When C16H24Cl2N2O4 (#2) (-1% isotropic strain within the (001) plane) is calculated with PET-OMAD-S+D3(BJ) (machine-learned potential), the V/N is 8.2 Å^3/atom. When unstrained C16H24Cl2N2O4 (P-1) is measured, the volume is 8.71 Å³/atom (100 K, diffraction).
When Sr2As2O2S3 (#12) is calculated with r2SCAN meta-GGA, the formation energy per atom is -1.62 eV atom⁻¹.
When NbPt4Se8Te2 (#156) is calculated with r2SCAN meta-GGA, the mean density of states in a window of roughly ±0.4 eV centred on EF is 0.300 states/eV per atom.
When CaMnCl5 (#15) is calculated with HISS, the magnetic moment per atom is 0.57 μB/atom.